VO2 in P21/c / PBEsol / mass per unit volume 5.099 g/cm3 / mean nearest-neighbour (NN) spacing 1.919 Å / unit-cell edge length a 4.719 Å / unit-cell parameter b 4.769 Å / unit cell dimension c 4.899 Å / β (conventional cell) 101.5 degrees; vs experimental value: density 4.65 g/cm³ (monoclinic, X-ray density), a = 5.756, b = 4.529, c = 5.378 Å (powder XRD at room temperature, on the paper's own axes)
D03 Fe3Ga in No. 225 / PBEsol / mass per unit volume 8.663 g/cm3 / mean nearest-neighbour (NN) spacing 2.454 Å / unit-cell edge length a 5.666 Å / average distance from the Ga site to its 8 nearest neighbors 2.454 Å; vs experimental value: a = 5.812 Å
monoclinic Al3In2N3Sb2 in No. 8 / PBEsol / mass per unit volume 5.370 g/cm3 / mean nearest-neighbour (NN) spacing 2.104 Å / unit-cell edge length a 12.50 Å / unit-cell parameter b 3.501 Å / unit cell dimension c 9.458 Å / β (conventional cell) 117.0 degrees
rhombohedral Hf2ZrV2O10 in No. 160 / r2SCAN / mass per unit volume 7.880 g/cm3 / mean nearest-neighbour (NN) spacing 2.087 Å / unit-cell edge length a 3.503 Å / unit cell dimension c 42.25 Å / average distance from the V site to its 8 nearest neighbors 2.082 Å
trigonal Cu2AlGaO4 in No. 149 / PBEsol / mass per unit volume 5.746 g/cm3 / mean nearest-neighbour (NN) spacing 1.873 Å / unit-cell edge length a 5.038 Å / unit cell dimension c 11.35 Å
PbSnSe2 in Pmm2 / PBEsol / mass per unit volume 7.315 g/cm3 / mean nearest-neighbour (NN) spacing 2.965 Å / unit-cell edge length a 4.264 Å / unit-cell parameter b 6.027 Å / unit cell dimension c 4.274 Å / average distance from the Se site to its 6 nearest neighbors 3.018 Å
tetragonal Ga2S2Te in No. 109 / r2SCAN+D3(BJ) / mass per unit volume 4.346 g/cm3 / mean nearest-neighbour (NN) spacing 2.341 Å / unit-cell edge length a 7.073 Å / unit cell dimension c 10.12 Å / average distance from the Ga site to its 2 nearest neighbors 2.313 Å
Sr2CrReO6 in Fm-3m, -0.5% biaxial strain in the (001) plane / PBE (remark: doubtful) / mass per unit volume 6.984 g/cm3 / mean nearest-neighbour (NN) spacing 2.120 Å / shortest Sr–X distance (X in the first shell) 2.769 Å / distance from Sr to its farthest first-shell neighbor 2.781 Å / out-of-plane strain ε⊥ for the (001) orientation 0.385 %
HfSiO4 in P63mc / PBE / mass per unit volume 3.207 g/cm3 / mean nearest-neighbour (NN) spacing 1.684 Å / unit-cell edge length a 5.834 Å / unit cell dimension c 9.505 Å / average distance from the Hf site to its 4 nearest neighbors 1.937 Å; vs experimental value: HfSiO4 (tetragonal, I41/amd): density 7 g/cm³ (298 K)
L21 LuAu2In, +3% isotropic strain within the (001) plane / r2SCAN / mass per unit volume 13.81 g/cm3 / mean nearest-neighbour (NN) spacing 2.992 Å / shortest Au–X distance (X in the first shell) 2.992 Å / distance from Au to its farthest first-shell neighbor 2.992 Å / out-of-plane strain ε⊥ for the (001) orientation -4.421 %
NiAs-type PtSb in P63/mmc / r2SCAN / mass per unit volume 12.60 g/cm3 / mean nearest-neighbour (NN) spacing 2.772 Å / unit-cell edge length a 4.175 Å / unit cell dimension c 5.531 Å / average distance from the Sb site to its 6 nearest neighbors 2.779 Å; vs experimental value: a = 4.13, c = 5.47 Å (NiAs type)
ilmenite-type MgSnO3 / PBEsol / mass per unit volume 5.602 g/cm3 / mean nearest-neighbour (NN) spacing 2.041 Å / unit-cell edge length a 5.274 Å / unit cell dimension c 14.10 Å / average distance from the Mg site to its 6 nearest neighbors 2.129 Å; vs experimental value: a = 5.25, c = 14.09 Å (ilmenite, X-ray diffraction)